DFT results

Formula	Space group	System	Method	Theoretical band gap [eV]	measured
monoclinic Hg1 P1 Se3	C2/c	free-standing 2D crystal, 2L	HSE06@PBE	2.04	-
CoWMo2Si8	Immm	-	LDA	0.00	-
trigonal Ge1 Si2 (11-20) surface	P3m1	7.8 Å thick hydrogen-passivated film	r²SCAN	1.46	-
zinc-blende GaN	F-43m	-	HSE06@PBE	3.02	band gap = 3.28 eV (zincblende)
rucklidgeite (PbBi<sub>2</sub>Te<sub>4</sub>)	-	free-standing 2D crystal, 1-layer	rev-vdW-DF2	1.03	PbBi2Te4 (R-3m): band gap = 0.23 eV (an indirect gap, at 17 K, by angle-resolved photoemission, on a single crystal)
In2AlP3	Imm2	-	PBE+D3(BJ)	1.58	-
YInSc2AlGaN6	C2	-	PBEsol	1.63	-
cubic O3 Pa2 S1	Pn-3m	-	HSE06	0.00	-
trigonal Cd2 Se1 Te1 (11-20) surface	P3m1	8.8 Å slab	HSEsol	2.37	-
TaNb2WO8	Cmm2	(010) surface, 7.0 Å film	PBE	0.00	-
monoclinic indium(III) bromide	C2/m	-	GLLB-SC	4.32	-
PtPdSe2S2	Pc	-	HSE06@PBE	0.80	-